crystal, symmetry, system, theory, remark, result, experimental value
NaScSeTe, R3m, -, GGA-PBEsol, doubtful: two programs disagree under PBEsol, hole eff. mass (directional harmonic avg.) 0.296 m_e, -
LiMgH3, R3c, +1.5% shear strain between [11-20] and [1-100], r²SCAN, -, average nearest-neighbour interatomic distance 1.916 angstrom; distance from lithium to the closest atom in its first coordination shell 1.919 angstrom; maximum distance from Li to its first-shell neighbors 2.083 angstrom, -
PtRhW, "Imm2, no. 44", -, r²SCAN, -, "density of electronic states g(E) within roughly 0.2 eV on either side of the Fermi level 0.553 states/eV per atom; mean Fermi speed 6.089 10⁵ m/s; unscreened plasma energy averaged over polarisation directions 6.483 eV; bulk resistivity × MFP, directional mean 8.202 10⁻¹⁶ Ω m²", -
PdMo2Te3Se3, "R3, no. 146", -, rVV10, doubtful, density of electronic states g(E) within roughly 0.2 eV on either side of the Fermi level 0.729 states/eV per atom; spin polarization near E_F 0.52 %; largest single-site spin moment (m_max) 1.286 μB, -
SnInAu2Sb2, "R3m, no. 160", -, PET-OMat-S (machine-learned potential), -, heat of formation -0.1 eV per atom, -
Al3Ti, "Pm-3m, no. 221", pressurized to 12 GPa, GW (G₀W₀@PBEsol), -, calculated bandgap energy 0.0 eV, "Al3Ti (phase not stated) at ambient pressure: band gap 0 eV (metallic, no gap)"
KH2N, "P2_1/m, no. 11", -, HSE06, -, calculated bandgap energy 3.7 eV, -
ScYNaKTe4, "P2/m, no. 10", -, r²SCAN, -, hole eff. mass (directional harmonic avg.) 0.338 m_e; highest zone-center phonon frequency of the computed cell 216.6 cm^-1; ΔE_mix vs. P2/m K2YScTe4 and P2/m Na2YScTe4 21.78 meV atom⁻¹, -
PbZr2GeS6Se2, "Cm, no. 8", pressurized to 4.5 GPa, rVV10, -, V/N 22 Å³ per atom, -
GaPt2Zr2As, "I-42d, no. 122", -, HSE06, -, calculated bandgap energy 1.5 eV, -
NbTaSi3C5, "P3m1, no. 156", pressurized to 1.5 GPa, GGA-PBEsol, "doubtful: the average over energy may be far from the value at the Fermi level itself, and can even change the other way", density of electronic states g(E) within roughly 0.2 eV on either side of the Fermi level 0.354 states/eV per atom, -
Al6AgSr, "P4/mmm, no. 123", -, GGA-PBEsol, -, c33 110.4 GPa; c44 42.51 GPa; VRH Poisson's ratio 0.282; longitudinal acoustic velocity (polycrystalline average) 5.564 km/s; v_t (polycrystal) 3.067 km/s; Debye temperature from elastic wave velocities 372.6 K, -
GaAuHf4, "I422, no. 97", -, PET-MAD-S 1.6 (machine-learned potential), without LO-TO splitting, highest-frequency Γ mode without LO–TO splitting 236 cm^-1, -
monoclinic BiBa2SbO6, -, -, r²SCAN, without LO-TO splitting, highest-frequency Γ mode without LO–TO splitting 684 cm^-1, -
BiGaMg2O6, "R3, no. 146", -, HSE06, -, heat of formation -1.9 eV per atom, -
HgTi2Cl4, "C2/m, no. 12", -, HISS+SOC, -, calculated minimum vertical band gap 0.947 eV, -
SnPdBa, "P6_3/mmc, no. 194", -, MACE-MPA-0 (machine-learned potential), -, bulk elastic modulus 37 GPa, -
PbSi5C6, Pmm2, -, HSE06, -, calculated minimum vertical band gap 1.551 eV; hole eff. mass (directional harmonic avg.) 0.654 m_e, -
ZrNiCuSi2, I-4m2, -2.4% uniaxial strain along [100], r²SCAN, without LO-TO splitting, highest-frequency Γ mode without LO–TO splitting 510 cm^-1, -
Ag2Pd3Mg, "P-3m1, no. 164", -, EAM (force field), -, V/N 17 Å³ per atom, -
GaTi3, "I4/mmm, no. 139", -, CHGNet 0.3.0 (machine-learned potential), -, V/N 16 Å³ per atom, GaTi3 (P63/mmc): volume 16.54 Å³/atom (diffraction)
TaGaSrO5, "C2/c, no. 15", -, r2SCAN+D3(BJ), -, electron band mass 0.76 m_e, -
Ag2H6P2IBr, "Pm, no. 6", -, GGA-PBEsol, -, calculated bandgap energy 2.3 eV, -
CoMo, "P4/mmm, no. 123", cell parameters taken from MoIr, optB88-vdW, -, density of electronic states g(E) within roughly 0.2 eV on either side of the Fermi level 0.886 states/eV per atom; mean Fermi speed 4.189 10⁵ m/s; largest single-site spin moment (m_max) 0.000 μB, -